Computed values

WC run on CuMnO2 (P-1), +1% uniaxial strain along [100] finished: largest single-site spin moment (m_max) = 3.454 μB; vs expt.: unstrained CuMnO2 (triclinic low-temperature crednerite (C-1 setting), P-1): ordered moment = 3.03 μB (for Mn, 4 K, neutron powder diffraction)
WC run on Ag3 Ce1 Sb2 (P-3m1, trigonal) finished: largest single-site spin moment (m_max) = 0.880 μB
DFT-r2SCAN run on Ag1 Br6 Mn1 Sn1 Tl1 (R3, rhombohedral) finished: largest single-site spin moment (m_max) = 4.499 μB, median optical excitation energy = 5.893 eV
Hartree-Fock run on cubic perovskite TlNiF3, +2% (110) biaxial strain finished: largest single-site spin moment (m_max) = 1.920 μB
DFT-HSE06 run on Cu3 Fe4 O12 Y1 (Im-3, cubic), up-up-down-down magnetic structure finished: largest single-site spin moment (m_max) = 1.019 μB
DFT-HSE06 run on Co1 F6 Na1 Rh1 (P312, trigonal), using the AgCoRhF6 cell parameters finished: largest single-site spin moment (m_max) = 2.647 μB, median optical excitation energy = 11.32 eV
DFT-HSE06 run on LuVO3 perovskite, under an applied pressure of 15 GPa finished: largest single-site spin moment (m_max) = 1.839 μB; vs expt.: LuVO3 (Pnma) at ambient pressure: ordered moment = 1.2 μB (single crystal, for V, single-crystal neutron diffraction and spherical neutron polarimetry)
DFT-r2SCAN run on Cl6 K1 Na1 Pu1 (Cm, monoclinic), +1% (001) biaxial strain finished: largest single-site spin moment (m_max) = 4.330 μB
PBEsol+SOC run on copper metavanadate (P-1, triclinic), -1.6% (001) biaxial strain finished: largest single-site spin moment (m_max) = 0.563 μB, magnitude of the largest atomic orbital magnetic moment = 0.045 μB; vs expt.: unstrained CuV2O6 (triclinic, P-1): ordered moment = 0.7 μB (for Cu, 0 K, powder neutron diffraction with NMR extrapolation)
SCAN run on manganese(II) sulfate (Cmcm, orthorhombic), -1.2% (001) biaxial strain finished: largest single-site spin moment (m_max) = 4.599 μB; vs expt.: unstrained MnSO4 (orthorhombic, Cmcm): ordered moment = 4.8 μB (for Mn, 4.2 K)
SCAN+rVV10 run on sodium chromite (C2/m, monoclinic) finished: largest single-site spin moment (m_max) = 2.788 μB
SCAN+rVV10 run on Ba2GdSbO6 double perovskite finished: largest single-site spin moment (m_max) = 6.826 μB
DFT-HSE06 run on Cr1 F6 Ge1 (R-3m, rhombohedral), using the GeWF6 cell parameters finished: largest single-site spin moment (m_max) = 3.722 μB
DFT-PBEsol run on Na2AlFeO4 (P2/m) finished: largest single-site spin moment (m_max) = 3.860 μB
HSEsol run on titanium(III) oxyfluoride (P4_12_12, tetragonal) finished: largest single-site spin moment (m_max) = 0.745 μB
DFT-r2SCAN run on K3LuMn2O7 (P63/mmc) finished: largest single-site spin moment (m_max) = 2.800 μB
r²SCAN+SOC run on Ba1 Fe2 O6 Sn1 (P4/mmm, tetragonal) finished: largest single-site spin moment (m_max) = 3.402 μB, magnitude of the largest atomic orbital magnetic moment = 0.019 μB
WC run on Al1 Cu1 Fe1 (P4/nmm, tetragonal), spiral magnetic structure, 90° turn angle finished: largest single-site spin moment (m_max) = 1.621 μB, ΔE vs. the FM-start solution = 163.9 meV per Fe atom
r²SCAN+D3(BJ) run on Pt2 S10 Sn2 V1 (P-3m1, trigonal) finished: largest single-site spin moment (m_max) = 1.395 μB
DFT-r2SCAN run on Ti5Co4Al (P4/mmm), -3% biaxial strain in the (110) plane, other dimensions held finished: largest single-site spin moment (m_max) = 1.180 μB
DFT-HSE06 run on Fe1 La1 N1 Sn1 (P4/nmm, tetragonal), in the ferromagnetic phase finished: largest single-site spin moment (m_max) = 2.958 μB
DFT-PBEsol run on Mn2 Pb2 S1 Te3 (C2/m, monoclinic) (remark: not the ground state) finished: largest single-site spin moment (m_max) = 4.109 μB
DFT-HSE06 run on Cl4 Li2 Mn1 (I-42m, tetragonal), +1.6% (001) biaxial strain finished: largest single-site spin moment (m_max) = 4.291 μB
DFT-PBEsol run on Co1 Cu1 O7 P2 (C2, monoclinic) finished: largest single-site spin moment (m_max) = 2.783 μB
HLE16 run on Sc2TiVO6 (R3) (remark: not the ground state) finished: largest single-site spin moment (m_max) = 2.654 μB
rev-vdW-DF2 run on Cr1 Cu1 P2 Se6 (C2, monoclinic) finished: largest single-site spin moment (m_max) = 2.828 μB
HSE12s run on Cl6 In2 K1 Ti1 (R3, rhombohedral) finished: largest single-site spin moment (m_max) = 0.961 μB
DFT-PBEsol run on Ca1 F12 Ni4 Sr1 (C2/m, monoclinic), +1% (001) biaxial strain finished: largest single-site spin moment (m_max) = 1.693 μB, E(ε) − E(0) = 0.560 meV atom⁻¹, half-trace of the in-plane stress tensor (compression negative) = 0.969 GPa
PBE0-1/3 run on manganese bromide (C2/m, monoclinic) finished: largest single-site spin moment (m_max) = 4.697 μB; vs expt.: MnBr2 (CdI2 type, P-3m1): ordered moment = 5 μB (for Mn)
DFT-PBEsol run on NiCo2TiO6 (R3) (remark: doubtful) finished: largest single-site spin moment (m_max) = 1.363 μB
DFT-HSE06 run on Ti2CrN3 (I4/mmm) finished: largest single-site spin moment (m_max) = 2.629 μB
DFT-HSE06 run on Cr1 O3 Si1 (Pmma, orthorhombic), using the ZnSiO3 cell parameters finished: largest single-site spin moment (m_max) = 3.677 μB